Computed values

HSE06+D3 gives LiZnCl3 (C2/m) a cell volume per atom of 23.1 Å³/atom.
r2SCAN gives TaW2Mo4 (Cm) a cell volume per atom of 16.0 Å³/atom.
SevenNet-0 (machine-learned potential) predicts that BaH2TeO2F4 (Pmn21) has a cell volume per atom of 14.1 Å³/atom.
Experimentally, RuO2 (P42/mnm) has a volume of 10.46 Å³/atom (diffraction). PBEsol gives RuO2 (C2/m) a cell volume per atom of 11.0 Å³/atom.
SevenNet-l3i5 (machine-learned potential) predicts that K2TeCl4I2 (I4/mmm) has a cell volume per atom of 36.0 Å³/atom.
rVV10 gives TiCr2TeS5 (Cm) a cell volume per atom of 20.2 Å³/atom.
MACE-MPA-0 (machine-learned potential) predicts that YAgSe2 (P-3m1) has a cell volume per atom of 24.5 Å³/atom.
Experimentally, CuCoO2 (R-3m) has a volume of 10.05 Å³/atom (diffraction). r2SCAN predicts that delafossite CuCoO2 (R-3m) has a cell volume per atom of 9.8 Å³/atom.
r2SCAN predicts that Fe2AlSi (P4/mmm) has a cell volume per atom of 10.8 Å³/atom.
SevenNet-l3i5 (machine-learned potential) predicts that Ta4NbGe3 (I4/mcm) has a cell volume per atom of 16.9 Å³/atom.
SevenNet-0 (machine-learned potential) gives Mn5CuGe2 (Amm2) (remark: doubtful: it relaxed to a cell whose proportions differ from the given one's by over 8%) a cell volume per atom of 12.4 Å³/atom.
MACE-MPA-0 (machine-learned potential) predicts that Ru3RhAl4 (P4/mmm) has a cell volume per atom of 13.6 Å³/atom.
When CaSiN2 (Pbca) is measured, the volume is 12.11 Å³/atom (150 K, diffraction). r²SCAN+D3(BJ)-ATM predicts that CaSiN2 (I-42d) has a cell volume per atom of 11.9 Å³/atom.
HSE06 predicts that Sr2CaIn2As4 (C2/m) has a cell volume per atom of 29.6 Å³/atom.
r²SCAN+D3(BJ) gives AsP3 (Pm) a cell volume per atom of 20.1 Å³/atom.
MACE-MPA-0 (machine-learned potential) predicts that PbAl2TiO6 (C2/c) has a cell volume per atom of 13.9 Å³/atom.